Computed values

ScPd5Sb (P4/mmm) was studied in r2SCAN meta-GGA, where its shear modulus equals 55 GPa and its Young's modulus equals 147 GPa. The (311̄) surface plane of O8 Pb3 Sr2 (C2/m, no. 12) was studied in r2SCAN meta-GGA, where its surface energy equals 0.71 J/m2. Within r2SCAN meta-GGA, Ag1 Ga1 Te3 Zn1 (I4̄2d, no. 122) is found to have a bulk modulus of 47 GPa. As1 Ba1 (P6̄2m, no. 189) was studied in r2SCAN meta-GGA, where its formation energy equals -1.30 eV/atom. Within r2SCAN+U, the (101̄3) surface plane of Cr1 O6 Pr1 Te1 (P3̄1c, no. 163) (remark: may be polar) is found to have a surface energy of 1.32 J/m2. Within Boltzmann equation in the hybrid HSE06, Ge1 In2 Te1 (I4̄2d, no. 122) (temperature: 300) is found to have a mean width of the phonons, as a share of their frequency, at 300 K by the Boltzmann equation in HSE06 of 0.98 % and a share of the lattice thermal conductivity that is tunnelling between modes at 300 K by the Boltzmann equation in HSE06 of 1.70 %. Ag1 K2 P1 (Cmcm, no. 63) was studied in perturbation theory (r2SCAN), where its electronic permittivity, as AMSET was given it equals 5.9. Within HSE06+D3, Sb16Se21S3 (P-1) is found to have a computed least direct gap of 1.42 eV, a computed band gap with spin-orbit coupling of 1.31 eV, a density of 6.07 g/cm³ and an energy above competing phases of 1 meV/atom. Within DFT (PBEsol), Al1 C2 Nb3 (P6₃/mmc, no. 194) is found to have a formation energy of -0.62 eV/atom. Within Kwant, on bands from HSE06 with spin-orbit coupling, chalcopyrite magnesium silicon arsenide is found to have a peak forward tunnelling current of -3.3 log₁₀ of A/cm², a tunnelling resistance at zero bias of 1.8 log₁₀ of Ω cm² and a tunnelling current at a reverse bias of 0.3 V of -1.08 log₁₀ of A/cm². Ag2HgO2 (P43212) was studied in a photodiode's simulation (drift-diffusion, with HSE06's gap and AMSET on r2SCAN's bands), where its photodiode bandwidth equals 1.74 GHz, its bandwidth-efficiency product equals 1.74 GHz, its saturation current density equals 65.7 A/cm² and its quantum efficiency at 248 nm equals 100 %. thortveitite-type scandium disilicate was studied in r2SCAN meta-GGA, where its lattice thermal conductivity along a at 300 K by the Boltzmann equation in r2SCAN equals 9.82 W/(m K), its lattice thermal conductivity along b at 300 K by the Boltzmann equation in r2SCAN equals 8.97 W/(m K), its lattice thermal conductivity along c at 300 K by the Boltzmann equation in r2SCAN equals 9.84 W/(m K), its free path beyond which half of the heat is carried at 300 K by the Boltzmann equation in r2SCAN equals 36.7 nm, its mean lattice thermal conductivity with one isotope of each element at 300 K by the Boltzmann equation in r2SCAN equals 9.56 W/(m K) and its share of the heat-carrying phonons' scattering that is by four-phonon collisions at 300 K by the Boltzmann equation in r2SCAN equals 16.0 %. In the lab, it shows a thermal conductivity of 9.3 W/(m K) (polycrystal, 295 K, steady-state thermoreflectance). Within HSE06 hybrid DFT, CuGaTeS (Cc) is found to have a magnetic moment of 0.00 μB/atom. HfSe5 (Cmcm) was studied in r2SCAN+rVV10, where its density equals 6.10 g/cm³, its energy above competing phases equals 29 meV/atom, its cohesive energy equals 4.12 eV/atom and its states at Fermi level equals 0.00 per eV per atom. Al3 Pd4 Zn1 (R3̄m, no. 166) was studied in r2SCAN meta-GGA, where its magnetic moment equals 0.00 μB/atom. Within r2SCAN+rVV10, the (011) surface plane of Ca3 Hg1 O4 (Pmmn, no. 59) is found to have a surface energy of 0.57 J/m2. Within r2SCAN meta-GGA, Au1 Nb3 (Pm3̄n, no. 223) is found to have a share of the positive part of the expansion at 300 K that modes with a negative Grüneisen parameter cancel, by r2SCAN of 0.00 %, a mean linear thermal expansion at 300 K in the full quasi-harmonic approximation by r2SCAN of 8.6 10⁻⁶/K and a thermal pressure coefficient with every mode excited by r2SCAN of 4.71 MPa/K. Within DFT (PBEsol), cubic boron arsenide is found to have a formation energy of -0.04 eV/atom. Within r2SCAN meta-GGA, BaZnBe2O4 (P-62c) is found to have a magnetic moment of 0.00 μB/atom. Within r2SCAN meta-GGA, K1 Pb4 Se5 (C2/m, no. 12) is found to have a magnetic moment of 0.00 μB/atom. Within r2SCAN+rVV10, magnesium thiogallate (P3̄m1, no. 164) is found to have a volume of 20.6 Å³/atom. When MgGa2S4 (C2/c) is measured, the volume is 20.81 Å³/atom (diffraction). Within HSE06 hybrid DFT, benitoite (BaTiSi₃O₉) is found to have a computed band gap of 5.04 eV. Within r2SCAN+rVV10, Sb1 Se2 (Cmc2₁, no. 36) is found to have a formation energy of -0.23 eV/atom. Au1 Br2 (P1̄, no. 2) was studied in HSE06 hybrid DFT, where its computed least direct gap equals 1.46 eV. Ag1 Te3 (Im3̄m, no. 229) was studied in r2SCAN meta-GGA, where its volume equals 28.6 Å³/atom. As measured, Ag1 Te3 (R3m) has a volume of 28.44 Å³/atom (diffraction). SrCu2 (P6/mmm) was studied in optB86b-vdW, where its volume equals 21.8 Å³/atom. The (100) surface plane of Al1 Co4 Mn3 (I4/mmm, no. 139) was studied in r2SCAN meta-GGA, where its work function equals 4.54 eV. Within r2SCAN meta-GGA, the (011̄1) surface plane of Ca1 Ge2 Li1 Ni2 (P3̄m1, no. 164) (NM calculation) is found to have a surface energy of 1.05 J/m2. Al6 Ba5 O14 (Cmc2₁, no. 36) was studied in r2SCAN meta-GGA, where its lattice thermal conductivity in its best direction at 300 K by the Boltzmann equation in r2SCAN equals 3.49 W/(m K). Within Meep, on r2SCAN, Hf3 N4 Y1 (P6₃/mmc, no. 194) is found to have a wire-grid extinction ratio at 365 nm of 5.1 dB and a wire-grid transmittance at 365 nm of 67 %. Within r2SCAN meta-GGA, Ti3GeN (Cmcm) is found to have a bulk modulus of 180 GPa. Within DFT (PBEsol), the (110) surface plane of In1 Li2 Pt1 (F4̄3m, no. 216) is found to have a work function of 3.94 eV.